{"compound": "KNa₂BiBr₆", "space_group": "R3, no. 146", "method": "PBEsol", "electron effective mass [m_0]": 1.26}
{"compound": "NbW3", "space_group": "P42/mmc", "method": "PBEsol", "bulk modulus B0 [GPa]": 282}
{"compound": "Ru₂Ge", "space_group": "Immm, no. 71", "method": "PBEsol", "transverse sound velocity vt of the polycrystalline aggregate [km s⁻¹]": 2.303, "Debye temperature derived from elastic moduli [K]": 320.6}
{"compound": "AuMn₂Zn", "space_group": "I4̄m2, no. 119", "method": "r²SCAN+rVV10", "remark": "not the ground state", "atomic volume [Å^3/atom]": 15.1}
{"compound": "wurtzite ZnO", "space_group": "P63mc", "system": "+1% uniaxial strain along [1-100]", "method": "HISS", "remark": "without LO-TO splitting", "top zone-centre optical mode [1/cm]": 573, "measured": "unstrained ZnO (P63mc): highest zone-centre phonon 551.7 cm⁻¹ (single crystal, 10 K, inelastic neutron scattering)"}
{"compound": "Cu₂HgSiS₄", "space_group": "I4̄2m, no. 121", "method": "evGW0@r²SCAN", "computed energy band gap [eV]": 1.22}
{"compound": "NiSnGe", "space_group": "F4̄3m, no. 216", "method": "PBEsol", "density of states within about 0.2 eV of the Fermi energy [states/eV per atom]": 0.381, "average band velocity magnitude at EF [10⁵ m/s]": 8.071, "VRH shear modulus G [GPa]": 29.68, "Hill-averaged Young's modulus [GPa]": 81.54, "elastic tensor component C11 [GPa]": 161.5, "elastic tensor component C12 [GPa]": 80.39}
{"compound": "V₂MoAu", "space_group": "P4/mmm, no. 123", "system": "constrained to the Ti₂MoAu lattice", "method": "TPSS", "density of states within about 0.2 eV of the Fermi energy [states/eV per atom]": 1.243, "average band velocity magnitude at EF [10⁵ m/s]": 2.415}
{"compound": "CaHgBr₂", "space_group": "R3̄m, no. 166", "method": "G0W0+BSE", "lowest direct exciton binding energy [eV]": 0.922, "index of refraction at 589 nm (excitons included)": 1.878}
{"compound": "BaSrMo₂O₈", "space_group": "Pm, no. 6", "method": "PBEsol", "average high-frequency dielectric constant": 3.602, "zero-frequency electronic refractive index (directional average)": 1.898}
{"compound": "moganite (SiO₂)", "system": "(010) in-plane biaxial strain of +1%", "method": "r²SCAN+D3(BJ)-ATM", "E_strain [meV per atom]": 0.772, "direction-averaged in-plane stress σip (positive for tension) [GPa]": 0.990}
{"compound": "LaIrCuZn", "space_group": "R3m, no. 160", "method": "r²SCAN", "elastic tensor component C13 [GPa]": 63.18, "elastic tensor component C33 [GPa]": 126.7, "elastic tensor component C44 [GPa]": 22.73, "Hill-averaged Poisson ratio": 0.347, "longitudinal sound velocity vl (polycrystalline) [km s⁻¹]": 3.711, "transverse sound velocity vt of the polycrystalline aggregate [km s⁻¹]": 1.797}